Computed values

At the r2SCAN level, lithium molybdenum palladium silicide (Li4MoPdSi2) (R3m) shows a mass density of 4.31 g/cm³, a cohesive energy per atom of 3.49 eV atom⁻¹ and a density of states at the Fermi level of 0.453 per eV per atom.
According to r2SCAN, lead vanadium oxide (PbV2O6) (R3m) has a mass density of 5.90 g/cm³, a formation energy with respect to competing phases of 113 meV atom⁻¹ and a cohesive energy per atom of 5.43 eV atom⁻¹. Experimentally, PbV2O6 (Pnma) has a density of 5.88 g/cm³.
According to HSE06+D3, N2H8PdCl6 (Fm-3m) has a magnetic moment per atom of 0.00 μB per atom.
According to rev-vdW-DF2, Nb2Se3S3 (Pm) has a magnetic moment per atom of 0.00 μB per atom.
At the PBE level, Li2PdSi (F-43m) shows a mass density of 4.70 g/cm³, a formation energy with respect to competing phases of -56 meV atom⁻¹, a cohesive energy per atom of 3.42 eV atom⁻¹ and a density of states at the Fermi level of 0.35 per eV per atom.
At the r2SCAN level, Ba3Ti3O6(BO3)2 (P31m) (no spin) shows a mean atomic volume of 12.9 Å³/atom. In experiments on Ba3Ti3O6(BO3)2 (P-62m), the volume is 13.03 Å³/atom (diffraction).
At the r2SCAN level, c-BAs shows a bulk modulus K of 141 GPa. Experiment gives it a bulk modulus of 148 GPa (zinc blende).
At the r2SCAN+rVV10 level, BaGe3Se6 (P1) shows a formation energy of -0.71 eV atom⁻¹.
At the r2SCAN level, lithium magnesium palladium antimonide (LiMgPdSb) (F-43m) shows a mass density of 6.27 g/cm³, a cohesive energy per atom of 3.09 eV atom⁻¹ and a density of states at the Fermi level of 0.097 per eV per atom.
According to r2SCAN+rVV10, Pb2GeI2Cl4 (I4/mmm) has a mean atomic volume of 28.0 Å³/atom.
According to HSE06, LiLaO(OH)2 (P21) has a formation energy of -2.19 eV atom⁻¹.
According to r2SCAN, the Lu-Au-In compound LuAu2In (Fm-3m) has a mass density of 14.02 g/cm³, a formation energy with respect to competing phases of 7 meV atom⁻¹ and a density of states at the Fermi level of 0.40 per eV per atom.
At the r2SCAN+rVV10 level, CuI (P3m1) shows an energy gain from the polar distortion of 136.1 meV atom⁻¹ and a ferroelectric switching barrier of 136.1 meV atom⁻¹.
According to r2SCAN+rVV10, Cs2ScGaCl6 (Fm-3m) has a formation energy of -2.17 eV atom⁻¹.
According to r2SCAN+rVV10, Rh2Si3Te3 (R-3) has a calculated band gap of 0.65 eV.
According to GW (G0W0@r2SCAN), BaPtH4 (C2/c) (start: r²SCAN) has a calculated band gap of 4.39 eV.
According to PBEsol with the coupling to phonons, NaMgPdH6 (F-43m) has a γ of 11.47 mJ/(mol K²).
According to Boltzmann equation in r2SCAN, 3C-SiC (F-43m) (temperature: 300) has a κl,avg at room temperature (r²SCAN) of 492 W/(m·K), a κ_lat along the lowest-conductivity axis (T = 300 K, BTE, r²SCAN) of 491.71 W/(m·K), a r2SCAN Boltzmann-transport lattice thermal conductivity anisotropy (highest/lowest direction) at room temperature of 1.00, a mean fractional phonon linewidth at room temperature from r²SCAN Boltzmann transport calculations of 0.1 % and a coherence fraction κC/(κP + κC) at room temperature from r2SCAN BTE calculations of 1 %. Measurements on it find a thermal conductivity of 490 W/(m K) (β (3C), single crystal, 300 K).
According to r2SCAN, indium tantalum sulfide (InTa2S4) (Cm) has a mean atomic volume of 22.2 Å³/atom.
According to HSE06, YSr2SbO6 (Fm-3m) has a mean atomic volume of 14.3 Å³/atom.
According to r2SCAN, of the electrons alone, copper hafnium telluride (Cu2HfTe3) (C2/m) has an index of refraction (n) of 3.769 and a linear birefringence of 1.001.
According to r2SCAN, Cr6IrSi (Pm-3) has a mean atomic volume of 13.0 Å³/atom.
According to r2SCAN, CaLaSi2H2 (Amm2) has a ρph(300 K) along the best-conducting direction (r2SCAN) of 23.24 μΩ·cm, a r2SCAN electrical resistivity anisotropy ratio (max/min) of 3.39, an electrical resistivity due to phonon scattering at 77 K, calculated with Ziman's formula and the r2SCAN functional of 5.39 μΩ·cm, a temperature coefficient of resistivity (TCR) due to electron-phonon scattering at room temperature, calculated with r2SCAN of 0.404 % per K, a Drude momentum relaxation time at room temperature calculated with r²SCAN of 10.7 fs and a Drude plasma frequency calculated with r2SCAN of 3.30 eV.
At the HSE06 level, rubidium lithium lanthanum fluoride (Rb2LiLaF6) (Fm-3m) shows a calculated direct gap Eg^dir of 8.85 eV.